First-principles data

With r2SCAN meta-GGA, we obtain for monoclinic Ca$_4$LaB$_3$O$_{10}$ [Cm] (under 10 GPa pressure) a lattice constant a of 7.937 Å, a lattice constant b of 15.59 Å, a lattice constant c of 3.533 Å, a density of 3.810 g/cm³, a mean distance to the nearest neighbour of 1.656 Å and a shortest distance from Ca to its first shell of neighbours of 2.211 Å. As measured, Ca4LaB3O10 (Cm) has a = 8.168, b = 16.081, c = 3.63 Å (X-ray diffraction, on the paper's own axes).